LDA predicts that ilmenite-type LiNbO3 in R-3 (remark: doubtful: it includes the strain energy of another functional's geometry) has a relative energy E_rel (reference: P4mm structure) of -54.90 meV atom⁻¹.

In the lab, CdTe (F-43m) shows a highest zone-centre phonon of 141 cm⁻¹ (Raman scattering). r²SCAN gives the cadmium telluride CdTe (remark: without LO-TO splitting) a maximum zone-center phonon frequency (no LO-TO splitting) of 136 cm^-1.

r²SCAN gives Ga3AgAs2S2 in P-4m2 a V/N of 22.2 Å^3/atom.

HSE gives the magnesium cadmium zinc telluride MgCd2Zn2Te5 in R3m a lattice parameter a of 4.503 Å, a c-axis lattice parameter of 55.47 Å, a crystal density of 5.206 g/cm3 and an average nearest-neighbour interatomic distance of 2.729 Å.

r²SCAN+SOC predicts that Cd3ZnSe3Te in Pm (-1.6% biaxial strain in the (010) plane) has a calculated bandgap energy of 1.07 eV.

HSE predicts that NiCoGeSi3 in R3m (-0.8% axial strain in the [0001] direction) has a calculated bandgap energy of 0.00 eV.

r²SCAN gives the scandium copper oxide ScCuO2 in C2/m a median photon energy hν for optical transitions of 6.209 eV.

r²SCAN+D3(BJ) predicts that Ga2Se3S2 in Cm has a hole effective mass mh* harmonically averaged over directions of 0.375 m_e and a highest zone-center phonon frequency of the computed cell of 348.5 cm^-1.

As measured, GaAs0.25Sb0.75 (alloy, F-43m) has a thermal conductivity of 0.058 W/(cm K) (ceramic, 300 K, total, hot pressed). r²SCAN gives Ga4AsSb3 in Amm2 a lowest zone-center optical phonon frequency (negative if imaginary) of 46.47 cm^-1, a lattice thermal conductivity (κxx + κyy + κzz)/3 at room temperature of 22.01 W m⁻¹ K⁻¹ and an orientation-averaged phonon thermal conductivity at room temperature for isotopically pure material of 22.44 W m⁻¹ K⁻¹.

r²SCAN predicts that Ga5N2As3 in R3m (on the lattice of Ga5N2P3) (remark: without LO-TO splitting) has a maximum zone-center phonon frequency (no LO-TO splitting) of 671 cm^-1.

rMS-RPBEl gives TiIrZnCu in F-43m a V/N of 13.9 Å^3/atom.

Experimentally, unstrained CoPd3 (phase not stated) has a saturation moment per atom of 0.85 μB (extrapolated to 0 K and infinite field, magnetic induction). HSE predicts that the Co-Pd compound CoPd3 in P4/mmm (biaxial ε∥ = +1%, (001) plane) has a net magnetic moment μ of 0.78 μB/atom.

HISS predicts that ZrVRu2 in P4/mmm has a V/N of 15.6 Å^3/atom.

GGA-PBEsol predicts that Al3InN2P2 in Cm (in the unit cell of InAl3N2As2) (remark: without LO-TO splitting) has a maximum zone-center phonon frequency (no LO-TO splitting) of 488 cm^-1.

HISS predicts that the Pd-Au compound PdAu7 in Fm-3m (remark: without LO-TO splitting) has a maximum zone-center phonon frequency (no LO-TO splitting) of 159 cm^-1.

r²SCAN gives Zn5STe4 in I-4m2 a calculated direct gap Eg,dir of 1.625 eV.